Calculated properties

Formula  Symmetry  Functional  Remark  Result  measured
CuAlS2  Pmc2_1  HSE06  -  calculated smallest direct band-gap energy E_g,dir 2.93 eV  CuAlS2 (I-42d): band gap = 3.46 eV
LiTl2InCl6  Fm-3m  HSE06  -  calculated smallest direct band-gap energy E_g,dir 4.45 eV  -
PrZn3P3  P6_3/mmc  HSE06  4f levels left out  calculated smallest direct band-gap energy E_g,dir 1.64 eV  -
AuOF  C2/c  HSE06  -  calculated smallest direct band-gap energy E_g,dir 2.60 eV  -
PbIBr  Pnma  HSE06  -  calculated smallest direct band-gap energy E_g,dir 3.45 eV  -
ZrO(SO4)  C2/c  HSE06  -  calculated smallest direct band-gap energy E_g,dir 5.17 eV  -
CaAl2Si2-type BaMg2As2  -  HSE06  -  calculated smallest direct band-gap energy E_g,dir 2.18 eV; D_calc 4.13 g/cm3; energy relative to competing phases -124 meV atom⁻¹  -
Dy2GeI2  R-3m  HSE06  4f levels left out  calculated smallest direct band-gap energy E_g,dir 0.86 eV  -
Cs2PbCl6  Fm-3m  HSE06  -  calculated smallest direct band-gap energy E_g,dir 2.44 eV  -
La4CO4  R-3m  HSE06  -  calculated smallest direct band-gap energy E_g,dir 0.94 eV  -
PbHfF8  Cmmm  HSE06  -  calculated smallest direct band-gap energy E_g,dir 4.39 eV  -
ordered PbZr0.5Ti0.5O3  I4mm  HSE06  -  calculated smallest direct band-gap energy E_g,dir 3.81 eV  -